First-principles data

1. InP: DFT (PBEsol) volume per atom 25.4 A^3/atom [measured: volume = 25.03 Å³/atom (diffraction)]
2. PtPdGeSi in P21/m, No. 11: SevenNet-0 (machine-learned potential) volume per atom 16.0 A^3/atom
3. ScYO3 in R32: DFT (PBEsol) volume per atom 12.9 A^3/atom
4. MnPd2Li in Fm-3m, No. 225: SevenNet-0 (machine-learned potential) volume per atom 14.4 A^3/atom
5. ZrNiSi2 in Pmn21, No. 31: DFT (PBEsol) volume per atom 14.1 A^3/atom
6. ordered Li4Si0.5Ge0.5O4 in Amm2, No. 38: rigid-ion Morse (force field) volume per atom 9.5 A^3/atom
7. Ni3Cu in C2/m, No. 12: EAM (force field) volume per atom 11.1 A^3/atom
8. WGeSi in Cmmm, No. 65: DFT (PBE) volume per atom 14.6 A^3/atom